| Crystal | Symmetry | Case | Method | Remark | Result | lab value |
|---|---|---|---|---|---|---|
| HfVFe | #74 | - | r2SCAN+rVV10 | the magnetic order is undecided | maximum on-site magnetic moment 1.99 Bohr magnetons; μ_0M_s 0.13 T; abs(P(EF)) 16 % | - |
| Sn3O4 | #12 | - | HSE06 | - | calculated smallest direct band-gap energy Eg,dir 2.53 eV; calculated E_gap with SO coupling 1.81 eV | Sn3O4 (phase not stated): optical gap = 2.62 eV (hydrothermally grown microspheres) |
| Cs3Ag3Bi2 | #64 | - | r2SCAN | - | ρ 5.60 g cm⁻³; cohesive energy per atom 2.21 eV/atom | - |
| CuAlCrO4 | #15 | - | r2SCAN+U | - | ΔE vs. competing phases 22 meV per atom | - |
| TiMoCo2Ge2 | #112 | - | r2SCAN+rVV10 | - | V/N 14 Å^3/atom | - |
| RuB3 | #156 | - | r2SCAN | - | V/N 8 Å^3/atom | - |
| SrZnGa2S5 | #19 | - | r2SCAN | - | formation energy per atom -1.2 eV/atom | - |
| ThNi2Rh3 | P6/mmm | - | r2SCAN | - | shear modulus of elasticity 77 GPa; E-modulus 206 GPa | - |
| YMo5 | #216 | - | r2SCAN | - | formation energy per atom 0.3 eV/atom | - |
| Co2ZrSe3 | #11 | - | r2SCAN+rVV10 | - | ρ 6.25 g cm⁻³; ΔE vs. competing phases 194 meV per atom; cohesive energy per atom 4.70 eV/atom; DOS at EF 0.06 per eV per atom | - |
| Be2SiO4 | #122 | - | the RPA on formation and cohesion (on r2SCAN's orbitals) | - | random-phase-approximation (RPA) formation energy -3.01 eV/atom; atomisation energy per atom within the random phase approximation (RPA) 5.96 eV/atom | Be2SiO4 (phenacite, R-3): formation enthalpy = -2149.3 kJ/mol (298 K) |
| Co2ZrGe | #225 | - | r2SCAN | - | ρ 8.51 g cm⁻³; ΔE vs. competing phases 87 meV per atom; cohesive energy per atom 5.18 eV/atom; DOS at EF 0.18 per eV per atom | - |
| Nb5Ge2 | #11 | spin-restricted | r2SCAN | - | calculated energy band gap 0.0 eV | - |
| Fe2Rh3Si | P4/nmm | - | r2SCAN | - | shear modulus of elasticity 90 GPa; E-modulus 237 GPa | - |
| BaSrGa2Se5 | #61 | - | r2SCAN | - | calculated energy band gap 2.2 eV | - |
| ZnNi2ZrO5 | #5 | - | r2SCAN+U | - | V/N 11 Å^3/atom | - |
| body-centered cubic Al | - | - | r2SCAN+rVV10 | - | V/N 16 Å^3/atom | Al (Fm-3m): volume = 16.60 Å³/atom (diffraction) |
| Ru3Se5F2 | #4 | - | PET-OMat, harmonic, on a structure that the potential relaxed and DFT didn't | - | MLIP-predicted lowest ω_opt(Γ) (< 0 if imaginary) -29 1/cm; ω_max(Γ) (MLIP, no LO-TO splitting) 644 1/cm; lowest vibrational wavenumber among modes that double the unit cell (machine-learned force field, negative when imaginary) -88 1/cm; most negative phonon frequency (MLIP, 0 if no imaginary modes) -88 1/cm; upper limit of the phonon spectrum predicted by an ML potential 670 1/cm | - |
| La2WO5 | #2 | - | r2SCAN | - | ρ 7.27 g cm⁻³; ΔE vs. competing phases 126 meV per atom; cohesive energy per atom 6.86 eV/atom | - |
| Al2TaO5 | #1 | - | r2SCAN | - | calculated energy band gap 1.6 eV | - |
| CoSnWO6 | #163 | - | r2SCAN+U+rVV10 | - | formation energy per atom -1.9 eV/atom | - |
| Ru4Si3 | #62 | spin-restricted | r2SCAN | - | ρ 9.13 g cm⁻³; cohesive energy per atom 6.15 eV/atom; DOS at EF 0.388 per eV per atom | - |
| Zn5CoMo6O24 | #115 | - | r2SCAN+U | - | V/N 30 Å^3/atom | - |
| ZnInHfN3 | Cc | - | r2SCAN | - | magnetization M 0.0 μB per atom | - |
| Ta2ON2 | P-4m2 | - | r2SCAN | - | formation energy per atom -1.7 eV/atom | - |
| SrFe5OsO11 | #62 | - | r2SCAN+U | - | magnetization M 0.7 μB per atom | - |
| Ba2OsC2 | P4122 | - | r2SCAN | - | ρ 6.65 g cm⁻³; ΔE vs. competing phases 65 meV per atom; cohesive energy per atom 5.51 eV/atom; DOS at EF 0.27 per eV per atom | - |
| Al2NbVTe6 | #1 | - | r2SCAN+rVV10 | - | calculated energy band gap 0.0 eV | - |
| CaNF | #129 | - | r2SCAN | - | formation energy per atom -2.4 eV/atom | - |
| Fe3AlO6 | #146 | - | HSE06 | - | maximum on-site magnetic moment 3.96 Bohr magnetons; μ_0M_s 0.60 T; magnetic energy difference ΔE = E_other − EFM (lowest-energy other order) -158 meV per magnetic atom | - |
| Rh3F4 | R-3 | - | r2SCAN | - | V/N 14 Å^3/atom | - |
| Ag2InSbO6 | #7 | - | r2SCAN+rVV10 | - | formation energy per atom -1.1 eV/atom | - |